InY5Te4 (I4/m, tetragonal) by r2SCAN+rVV10 -> unscreened Drude plasma energy 3.50 eV, minimum unscreened plasma energy over polarizations 3.33 eV, first (lowest) plasmon energy 15.50 eV, solar absorptance at zero transmittance 58 %, VLT (10 nm film) 45 %, width of the photon-energy range with hyperbolic dispersion 0.00 eV
Bi8Ni3Y4 (P-4m2, tetragonal) by r2SCAN+rVV10 -> unscreened Drude plasma energy 4.06 eV, minimum unscreened plasma energy over polarizations 1.69 eV, first (lowest) plasmon energy 14.80 eV, solar absorptance at zero transmittance 39 %, VLT (10 nm film) 34 %, width of the photon-energy range with hyperbolic dispersion 0.00 eV
InV4C2P (P-6m2, hexagonal) by DFT (r2SCAN) -> unscreened Drude plasma energy 3.11 eV, minimum unscreened plasma energy over polarizations 2.41 eV, first (lowest) plasmon energy 17.93 eV, solar absorptance at zero transmittance 46 %, VLT (10 nm film) 22 %, width of the photon-energy range with hyperbolic dispersion 0.00 eV
GaRu3Ti2 (P-3m1, trigonal) by DFT (r2SCAN) -> unscreened Drude plasma energy 3.39 eV, minimum unscreened plasma energy over polarizations 2.89 eV, first (lowest) plasmon energy 15.15 eV, solar absorptance at zero transmittance 46 %, VLT (10 nm film) 12 %, width of the photon-energy range with hyperbolic dispersion 0.00 eV
Hf3ScY2N6 (C2/m, monoclinic) by DFT (r2SCAN) -> unscreened Drude plasma energy 6.06 eV, minimum unscreened plasma energy over polarizations 5.83 eV, first (lowest) plasmon energy 2.51 eV, transparency bandwidth above the plasmon resonance 0.53 eV, plasmonic FOM (−Re ε/Im ε) at 633 nm 5.2, solar absorptance at zero transmittance 26 %
Ca7Mg6Si14 (P6/mmm) by DFT (r2SCAN) -> unscreened Drude plasma energy 2.53 eV, minimum unscreened plasma energy over polarizations 1.25 eV, first (lowest) plasmon energy 14.35 eV, solar absorptance at zero transmittance 55 %, VLT (10 nm film) 27 %, width of the photon-energy range with hyperbolic dispersion 0.66 eV
Pt8Pd2Ta (C2/m, monoclinic) by DFT (r2SCAN) -> unscreened Drude plasma energy 3.28 eV, minimum unscreened plasma energy over polarizations 3.06 eV, plasmonic FOM (−Re ε/Im ε) at 633 nm 0.61, solar absorptance at zero transmittance 29 %, VLT (10 nm film) 17 %, width of the photon-energy range with hyperbolic dispersion 0.00 eV
Hf7B6C3 (Cmmm, orthorhombic) by DFT (r2SCAN) -> unscreened Drude plasma energy 3.18 eV, minimum unscreened plasma energy over polarizations 1.44 eV, first (lowest) plasmon energy 21.58 eV, solar absorptance at zero transmittance 50 %, VLT (10 nm film) 24 %, width of the photon-energy range with hyperbolic dispersion 0.15 eV
Cu3Zr4 (I4/mmm, tetragonal) by DFT (r2SCAN) -> unscreened Drude plasma energy 3.91 eV, minimum unscreened plasma energy over polarizations 3.20 eV, first (lowest) plasmon energy 15.16 eV, solar absorptance at zero transmittance 40 %, VLT (10 nm film) 17 %, width of the photon-energy range with hyperbolic dispersion 0.00 eV
Mg2ZrPt5 (I4/mmm) by DFT (r2SCAN) -> unscreened Drude plasma energy 4.27 eV, minimum unscreened plasma energy over polarizations 4.13 eV, first (lowest) plasmon energy 22.03 eV, solar absorptance at zero transmittance 44 %, VLT (10 nm film) 14 %, width of the photon-energy range with hyperbolic dispersion 0.00 eV
Ga2NiNd (Cmmm, orthorhombic) by DFT (r2SCAN) -> unscreened Drude plasma energy 4.55 eV, minimum unscreened plasma energy over polarizations 2.36 eV, first (lowest) plasmon energy 13.65 eV, plasmonic FOM (−Re ε/Im ε) at 633 nm 0.19, solar absorptance at zero transmittance 44 %, VLT (10 nm film) 36 %
CaLaPdZn (Amm2) by DFT (r2SCAN) -> unscreened Drude plasma energy 3.27 eV, first (lowest) plasmon energy 11.01 eV, plasmonic FOM (−Re ε/Im ε) at 633 nm 0.50, solar absorptance at zero transmittance 36 %, VLT (10 nm film) 37 %, width of the photon-energy range with hyperbolic dispersion 0.00 eV
Mg2Ir5AlSi2 (P4/mbm) by DFT (r2SCAN) -> unscreened Drude plasma energy 3.71 eV, minimum unscreened plasma energy over polarizations 2.74 eV, first (lowest) plasmon energy 21.24 eV, plasmonic FOM (−Re ε/Im ε) at 633 nm 0.04, solar absorptance at zero transmittance 43 %, VLT (10 nm film) 35 %
B2 NiSi (Pm-3m, cubic) by DFT (r2SCAN) -> unscreened Drude plasma energy 5.89 eV, first (lowest) plasmon energy 21.98 eV, plasmonic FOM (−Re ε/Im ε) at 633 nm 0.77, solar absorptance at zero transmittance 34 %, VLT (10 nm film) 26 %, mean interband ε″ (800–2500 nm) 42; vs measured: NiSi (Pnma): plasma energy = 3.8 eV (Drude fit to optical constants)
AlPt3Sr2Ge4 (P-4m2, tetragonal) by DFT (r2SCAN) -> unscreened Drude plasma energy 4.83 eV, minimum unscreened plasma energy over polarizations 3.41 eV, first (lowest) plasmon energy 13.86 eV, plasmonic FOM (−Re ε/Im ε) at 633 nm 0.31, solar absorptance at zero transmittance 41 %, VLT (10 nm film) 38 %
Au3Cu2Ta (P4/mmm, tetragonal) by DFT (r2SCAN) -> unscreened Drude plasma energy 6.61 eV, minimum unscreened plasma energy over polarizations 5.50 eV, plasmonic FOM (−Re ε/Im ε) at 633 nm 0.95, solar absorptance at zero transmittance 29 %, VLT (10 nm film) 35 %, width of the photon-energy range with hyperbolic dispersion 0.00 eV
BaPdSn2 (Cmcm) by DFT (r2SCAN) -> unscreened Drude plasma energy 4.30 eV, minimum unscreened plasma energy over polarizations 3.13 eV, first (lowest) plasmon energy 11.03 eV, plasmonic FOM (−Re ε/Im ε) at 633 nm 0.20, solar absorptance at zero transmittance 46 %, VLT (10 nm film) 39 %
Pd7Ba3B2 (R-3m, rhombohedral) by DFT (r2SCAN) -> unscreened Drude plasma energy 2.54 eV, minimum unscreened plasma energy over polarizations 2.19 eV, first (lowest) plasmon energy 15.81 eV, solar absorptance at zero transmittance 50 %, VLT (10 nm film) 31 %, width of the photon-energy range with hyperbolic dispersion 0.00 eV
ZnRu6Ta5 (Cmmm, orthorhombic) by DFT (r2SCAN) -> unscreened Drude plasma energy 3.73 eV, minimum unscreened plasma energy over polarizations 3.29 eV, first (lowest) plasmon energy 17.06 eV, solar absorptance at zero transmittance 45 %, VLT (10 nm film) 17 %, width of the photon-energy range with hyperbolic dispersion 0.00 eV
Ca3Pd2Al9 (Immm) by DFT (r2SCAN) -> unscreened Drude plasma energy 3.93 eV, minimum unscreened plasma energy over polarizations 3.69 eV, first (lowest) plasmon energy 14.06 eV, plasmonic FOM (−Re ε/Im ε) at 633 nm 0.23, solar absorptance at zero transmittance 39 %, VLT (10 nm film) 22 %
Y2Zn17 (R-3m) by DFT (r2SCAN) -> unscreened Drude plasma energy 4.45 eV, minimum unscreened plasma energy over polarizations 4.37 eV, first (lowest) plasmon energy 12.74 eV, solar absorptance at zero transmittance 35 %, VLT (10 nm film) 14 %, width of the photon-energy range with hyperbolic dispersion 0.00 eV
LaCa2Sb2 (P-3m1, trigonal) by r2SCAN+rVV10 -> unscreened Drude plasma energy 2.30 eV, minimum unscreened plasma energy over polarizations 1.31 eV, first (lowest) plasmon energy 12.64 eV, solar absorptance at zero transmittance 69 %, VLT (10 nm film) 44 %, width of the photon-energy range with hyperbolic dispersion 0.00 eV
DyCdGa (P-62m) by DFT (r2SCAN) -> unscreened Drude plasma energy 1.72 eV, minimum unscreened plasma energy over polarizations 1.24 eV, first (lowest) plasmon energy 12.37 eV, solar absorptance at zero transmittance 43 %, VLT (10 nm film) 18 %, width of the photon-energy range with hyperbolic dispersion 0.00 eV
La2Au4GeSi3 (P-4m2) by DFT (r2SCAN) -> unscreened Drude plasma energy 4.39 eV, minimum unscreened plasma energy over polarizations 3.20 eV, first (lowest) plasmon energy 13.25 eV, solar absorptance at zero transmittance 42 %, VLT (10 nm film) 21 %, width of the photon-energy range with hyperbolic dispersion 0.00 eV
Al7CdBa2 (P-4m2, tetragonal) by DFT (r2SCAN) -> unscreened Drude plasma energy 3.57 eV, minimum unscreened plasma energy over polarizations 1.61 eV, first (lowest) plasmon energy 11.53 eV, solar absorptance at zero transmittance 41 %, VLT (10 nm film) 14 %, width of the photon-energy range with hyperbolic dispersion 0.00 eV
PdCo (Cmmm, orthorhombic) by DFT (r2SCAN) -> unscreened Drude plasma energy 5.79 eV, minimum unscreened plasma energy over polarizations 5.49 eV, plasmonic FOM (−Re ε/Im ε) at 633 nm 0.27, solar absorptance at zero transmittance 34 %, VLT (10 nm film) 18 %, width of the photon-energy range with hyperbolic dispersion 0.00 eV
Ni4CaGeP2 (P4/mmm, tetragonal) by DFT (r2SCAN) -> unscreened Drude plasma energy 4.36 eV, minimum unscreened plasma energy over polarizations 3.38 eV, first (lowest) plasmon energy 18.18 eV, plasmonic FOM (−Re ε/Im ε) at 633 nm 0.13, solar absorptance at zero transmittance 44 %, VLT (10 nm film) 36 %
PdIrTi6 (I4/mmm, tetragonal) by DFT (r2SCAN) -> unscreened Drude plasma energy 3.41 eV, minimum unscreened plasma energy over polarizations 2.56 eV, first (lowest) plasmon energy 10.45 eV, plasmonic FOM (−Re ε/Im ε) at 633 nm 0.19, solar absorptance at zero transmittance 39 %, VLT (10 nm film) 25 %
AlMoMn2 (P4/mmm, tetragonal) by DFT (r2SCAN) -> unscreened Drude plasma energy 3.86 eV, minimum unscreened plasma energy over polarizations 3.77 eV, first (lowest) plasmon energy 19.49 eV, solar absorptance at zero transmittance 48 %, VLT (10 nm film) 23 %, width of the photon-energy range with hyperbolic dispersion 0.00 eV
Zn2PtIr (P4/mmm, tetragonal) by DFT (r2SCAN) -> unscreened Drude plasma energy 5.97 eV, minimum unscreened plasma energy over polarizations 5.70 eV, first (lowest) plasmon energy 19.75 eV, plasmonic FOM (−Re ε/Im ε) at 633 nm 0.29, solar absorptance at zero transmittance 37 %, VLT (10 nm film) 26 %
Au4Ir3NiLa8 (R-3m, rhombohedral) by DFT (r2SCAN) -> unscreened Drude plasma energy 3.36 eV, minimum unscreened plasma energy over polarizations 3.15 eV, first (lowest) plasmon energy 11.16 eV, plasmonic FOM (−Re ε/Im ε) at 633 nm 0.72, solar absorptance at zero transmittance 43 %, VLT (10 nm film) 40 %
ZrTiNi (P4/nmm) by DFT (r2SCAN) -> unscreened Drude plasma energy 2.79 eV, minimum unscreened plasma energy over polarizations 2.60 eV, first (lowest) plasmon energy 15.26 eV, solar absorptance at zero transmittance 45 %, VLT (10 nm film) 22 %, width of the photon-energy range with hyperbolic dispersion 0.00 eV